Computed values

CoNiSi2 (Pmc21), (010) surface, 11.5 Å film
functional: r2SCAN
DOS near E_F (about ±0.2 eV): 0.428 states/eV per atom

ordered GaAs0.25Sb0.75 (P-4m2, No. 115), Al(Ga) (next to 2 As and 2 Sb), 1 in 16
functional: LDA
remark: doubtful: it includes the strain energy of another functional's geometry
substitution energy: -0.19 eV

intermetallic NbCoAl(010) surface (Pnma, No. 62), 7.7 Å film
functional: HSE06
electron work function: 4.66 eV

ordered Mg0.25Cd0.75S0.5Se0.5 (Amm2, No. 38), Se(S) (q = 0) (next to 4 Cd), 32-atom cell, from the pure elements
functional: PBEsol
energy of formation: 0.18 eV

intermetallic Sc12TiAl3 (P4/mmm, No. 123), Al(i) (q = 0), 32-atom cell, from the pure elements
functional: PET-OMat-S (machine-learned potential)
energy of formation: 1.35 eV

intermetallic MnCo(100) surface (Pmma, No. 51), 7.8 Å film
functional: MEAM (force field)
surface energy per unit area: 1.63 J m⁻²

ordered Mg0.5Zn0.5S0.75Se0.25 (R3m, No. 160), Li(Zn) (next to 4 S), 1 in 8
functional: PBEsol
substitution energy: 0.54 eV

CaSnO3, (110) film, about 12 Å thick (on the ordered crystal's own axes), with Sr for the outermost Ca
functional: HSE06
remark: doubtful: the cells may differ in a second way, such as a distortion that only some of them made, so their differences needn't come from the stated change
E_vac − E_VBM: 6.21 eV

GaBPSb (P3m1, No. 156), Sn(P), 1 in 9
functional: HSE06
remark: doubtful
substitution energy: 2.58 eV

intermetallic In6GaBi2(110) surface (C2/m, No. 12), 9.3 Å film
functional: HISS
calculated bandgap: 0.00 eV

yttrium scandium indium nitride (YScIn2N4) (I4/mmm, No. 139), Vac(N) (q = 0) (next to 4 In, 1 Sc and 1 Y), 32-atom cell
functional: HSE06
calculated highest occupied to lowest unoccupied eigenvalue gap: 0.000 eV

zirconium palladium phosphide (ZrPd2P2) (P-3m1, No. 164), C(i) (q = 0), 30-atom cell, from the pure elements
functional: r2SCAN
energy of formation: 2.79 eV

TiPt3S3Te3Se2 (Cm, No. 8)
functional: EV93
DOS near E_F (about ±0.4 eV): 0.207 states/eV per atom

Sr2Ca6SiGe3 (Pm)
functional: PBEsol
enthalpy of formation: -0.59 eV atom⁻¹

intermetallic Zr4NiGa (I422, No. 97), Ni(Zr) (q = 0), 24-atom cell
functional: GAM
DOS near E_F (about ±0.4 eV): 1.143 states/eV per atom

intermetallic Sc3Au3Zn2Sn (Amm2, No. 38)
functional: PET-MAD-S 1.6 (machine-learned potential)
enthalpy of formation: -0.71 eV atom⁻¹

Li2AlBS4 (I-4, No. 82), Ge(B), 1 in 8
functional: r2SCAN
total magnetization of the cell: 1 Bohr magnetons
highest spin magnetic moment among all atomic sites: 0.206 Bohr magnetons

bismuth orthoborate (P2_1/c, No. 14), Sb(Bi), 1 in 8
functional: HSE06
a-axis length: 6.623 Å
b-axis length: 5.082 Å
lattice constant c: 8.414 Å
average nearest-neighbor distance at the 6-coordinate dopant site: 2.384 Å
relative change in mean atomic volume: 0.279 %

magnesium cadmium mercury sulfide (MgCdHgS3) (Cm, No. 8), Cd(Mg) (q = 0) (site 2 of 2), 24-atom cell, from the pure elements
functional: PET-OMat-S (machine-learned potential)
energy of formation: 1.54 eV

CuSe2Cl (P21/c)
functional: LDA
calculated bandgap: 0.57 eV
expt.: band gap = 1.45 eV

intermetallic AuAg4(110) surface (I4/m, No. 87), 9.1 Å film
functional: r2SCAN
mean nearest-neighbor separation: 2.819 Å
slab thickness d between the centres of the outermost atoms: 7.956 Å
shortest interatomic distance d_min: 2.780 Å

intermetallic RhPtCu2 (P4/mmm, No. 123), Ni(Pt), 1 in 8
functional: r2SCAN
a-axis length: 3.836 Å
lattice constant c: 3.537 Å
average nearest-neighbor distance at the 12-coordinate dopant site: 2.598 Å
relative change in mean atomic volume: -0.891 %

intermetallic TaRh (Pmma, No. 51), Zr(Ta) (site 1 of 2), 1 in 12
functional: r2SCAN
substitution energy: -0.23 eV

zirconium tin sulfide (ZrSnS4) (Pmc2_1, No. 26)
functional: rVV10
remark: without LO-TO splitting
highest-frequency Γ mode without LO–TO splitting: 326 1/cm